crystal; symmetry; system; theory; result; experimental value
TlSr2AsCl2; P-6m2; -; DFT-PBEsol; electronic DOS in a window of about ±0.2 eV centered on the Fermi energy 0.635 states/eV per atom; -
ScYAl2As4; I4/mmm; -; DFT (LDA); electronic DOS in a window of about ±0.2 eV centered on the Fermi energy 0.274 states/eV per atom; -
HFeO2; Pmn2_1; -; DFT (LDA); "electronic DOS in a window of about ±0.2 eV centered on the Fermi energy 0.504 states/eV per atom; electron spin polarization in an energy window around EF -99.35 %; largest atomic spin magnetic moment 0.908 μ_B"; HFeO2 (Pnma): ordered moment 3.8 μB (powder, for Fe, quoted from Bocquet and Kennedy)
V2MoN3; Immm; using the Ti2MoN3 cell parameters; DFT-PBE; "electronic DOS in a window of about ±0.2 eV centered on the Fermi energy 0.890 states/eV per atom; electron spin polarization in an energy window around EF 42.40 %; largest atomic spin magnetic moment 0.751 μ_B"; -